formula, symmetry, case, theory, remark, result, observed
AuCoSe4, P2_1/c, (001) plane strained biaxially by +2%, LDA, -, density of electronic states g(E) within roughly 0.4 eV on either side of the Fermi level 0.554 states/eV per atom, -
SnZnO3, R32, (0001) plane strained biaxially by +1.2%, HSE06@PBE, -, calculated band-gap energy 2.6 eV, "unstrained SnZnO3 (R-3): band gap = 3.7 eV (powder, optical absorption)"
LiAsO3, R-3c, "+1.5% equibiaxial strain in (0001), other strain components zero", GGA-PBEsol, doubtful, orientationally averaged effective hole mass (harmonic average) 1.484 m_e, -
SrGeO3, R32, at p = 20 GPa, HSE06@PBE, -, calculated band-gap energy 3.6 eV, "SrGeO3 (cubic perovskite, Pm-3m) at ambient pressure: band gap = 2.8 eV"